PET-OMat-S (machine-learned potential) predicts that yavapaiite-type BaMoP₂O₈ (ε_biax = +1% in the (001) plane) has a cell volume per atom of 15.1 Å3/atom. Experimentally, unstrained BaMoP2O8 (C2/m) has a volume of 14.06 Å³/atom (diffraction).
PBE+U gives MgEuNi (P213) a cell volume per atom of 25.1 Å3/atom.
PET-OMat-S (machine-learned potential) predicts that FePt₂Ni (No. 10) has a cell volume per atom of 13.8 Å3/atom.
DFT-PBEsol predicts that LaRu2FeO6 (R3) has a cell volume per atom of 11.3 Å3/atom.
DFT-PBE gives ZrTa4C5 (R-3m) (at 15 GPa) a cell volume per atom of 11.0 Å3/atom.
r2SCAN+rVV10 predicts that Ag₂Cl (No. 164) has a cell volume per atom of 18.9 Å3/atom.
DFT (r2SCAN) gives WP2 (C2/m) a cell volume per atom of 14.7 Å3/atom. In experiments on WP2 (C2/m), the volume is 14.60 Å³/atom (diffraction).
DFT-PBEsol predicts that CuPt-ordered Ga₂PAs (No. 160) (ε_biax = +1.5% in the (11-20) plane) has a cell volume per atom of 21.8 Å3/atom.
DFT-PBEsol gives MoCuAl₁₀ (No. 148) a cell volume per atom of 15.3 Å3/atom.
DFT-PBE predicts that TaNbN₂ (No. 12) (ε_biax = +3% in the (001) plane) has a cell volume per atom of 11.2 Å3/atom.
DFT-PBE predicts that NaLiO₈Cl₂ (No. 38) (ε_biax = -2.4% in the (100) plane) has a cell volume per atom of 13.2 Å3/atom.
PET-MAD-S 1.6 (machine-learned potential) gives ZnReN₂ (No. 194) (remark: doubtful: it relaxed to a cell whose proportions differ from the given one's by over 8%) a cell volume per atom of 9.7 Å3/atom.
DFT (r2SCAN) gives CsCl-type RuSi (Pm-3m) (at 12 GPa) a cell volume per atom of 11.9 Å3/atom.
PET-OMat-S (machine-learned potential) predicts that Mn₂ZnCoGe₂ (No. 187) has a cell volume per atom of 13.4 Å3/atom.
DFT (LDA) predicts that MgCd2S2Se (P3m1) has a cell volume per atom of 24.7 Å3/atom.
PET-OMat-S (machine-learned potential) predicts that TiMoC₂ (No. 166) has a cell volume per atom of 10.2 Å3/atom.
MACE-MPA-0 (machine-learned potential) gives HfZr₂Ni₃Al₃ (No. 38) (ε_biax = +0.75% in the (001) plane) a cell volume per atom of 16.0 Å3/atom.
DFT (r2SCAN) predicts that HfZr₃O₈ (No. 38) has a cell volume per atom of 11.2 Å3/atom.
PBE+D3(BJ) predicts that BiSb₃Se₆ (No. 160) (ε_biax = -3% in the (0001) plane) has a cell volume per atom of 25.9 Å3/atom.
DFT-PBE predicts that AuAlAsI (No. 160) (ε_biax = +1.6% in the (0001) plane) has a cell volume per atom of 29.0 Å3/atom.
CHGNet 0.3.0 (machine-learned potential) predicts that Fe₂Co₃Pt₃ (No. 115) has a cell volume per atom of 13.0 Å3/atom.
GFN1-xTB (tight binding) gives Ga₃Al₃NAs₅ (No. 25) (ε_biax = +1.6% in the (001) plane) a cell volume per atom of 21.0 Å3/atom.
DFT (r2SCAN) predicts that Cd₂Mg₂S₃Te (No. 47) (P = 8 GPa) has a cell volume per atom of 19.5 Å3/atom.
PET-OMat-S (machine-learned potential) gives CoNiCu (I4mm) a cell volume per atom of 11.1 Å3/atom.